Simulation summary

Crystal & Symmetry & Case & observed & Functional & Remark & Computed energy band gap [eV] \\
\hline
orthorhombic In$_6$P$_5$As & C222 & ε$_{biax}$ = -2.4% in the (001) plane & - & r²SCAN+D3(BJ) & - & 0.90 \\
LiSbTe2 & P-3m1 & -1% uniaxial strain along [0001] & - & PBE+D3(BJ) & - & 0.56 \\
orthorhombic In$_3$BSb$_2$P$_2$ & Cmm2 & pressure: 3 GPa & - & r²SCAN & - & 0.00 \\
cubic barium tin oxide & Pm$\bar{3}$m & - & band gap = 3.1 eV (perovskite) & PBEsol0 & - & 2.63 \\
wurtzite ZnSe & P63mc & - & band gap = 2.8 eV (wurtzite) & PBEsol & - & 1.27 \\
Mo3ReS6Se2 & P3m1 & - & - & r²SCAN+D3(BJ) & - & 0.00 \\
ScInSb2Se6 & - & sheet & - & PBEsol & - & 0.54 \\
natrite (soda ash) & - & - & - & PBE & - & 3.90 \\
CaSrTi2O6 & Pmm2 & - & - & PBE+rVV10L & - & 2.02 \\
trigonal Mo$_3$WSe$_2$Te$_6$ & P3m1 & +3% [1$\bar{1}$00] uniaxial strain & - & HSE06@PBE & doubtful: the step to a band edge, which was taken from another method's bands, may not hold here & 0.96 \\
hexagonal W$_4$NbC$_5$ & P$\bar{6}$m2 & - & - & PBE & - & 0.00 \\
hexagonal GaInCd$_2$O$_5$ & P6$_3$/mmc & ε$_{biax}$ = -0.8% in the (10$\bar{1}$0) plane & - & LDA & doubtful: the gap is so narrow that the bands may be crossed or inverted & 0.12 \\
beta-Ge3N4 & P63/m & +0.75% biaxial strain in the (0001) plane & - & HSE06@PBE & - & 3.43 \\
monoclinic Hf$_3$W$_4$Si$_5$ & Cm & - & - & r²SCAN+rVV10 & - & 0.00 \\
In3Ga2P2As3 & R3m & -0.5% biaxial strain in the (0001) plane & - & HSE06 & - & 0.69 \\
Sb2STe2 & Cm & at 6 GPa & - & revTPSS & doubtful: the gap is so narrow that the bands may be crossed or inverted & 0.02 \\
Ba2PbTiO6 & Pmm2 & -3.6% uniaxial strain along [100] & - & PBE0 & - & 2.24 \\
orthorhombic perovskite lanthanum scandate & - & +4.5% [100] uniaxial strain & unstrained LaScO3 (Pnma): band gap = 6.0 eV (onset of optical conductivity) & AM05 & - & 3.88 \\
hexagonal Ge2Sb2Te5 & P-3m1 & -3% biaxial strain in the (0001) plane, other dimensions held & unstrained Ge2Sb2Te5 (hexagonal, P-3m1): optical gap = 0.5 eV & LDA (VWN) & - & 0.00 \\
rutile-type silicon dioxide & - & - & optical gap = 8.75 eV (single crystal, 290 K, optical absorption threshold) & TASK & - & 7.42 \\
tetragonal Sn$_3$Sr$_2$BaO$_9$ & P4/mmm & +1.6% [110] uniaxial strain & - & HSE06@PBE & - & 2.75 \\
orthorhombic sodium metasilicate & Cmc2$_1$ & ε$_{biax}$ = +1.2% in the (010) plane & - & HSE06@PBE & - & 5.61 \\
ZrPI & - & sheet, +2% biaxial strain in its plane & - & HSE06@PBE & - & 2.68 \\
Ge3Cl8 & P21/c & +1.6% uniaxial strain along [010], other dimensions held & - & HSE06@PBE & - & 2.43 \\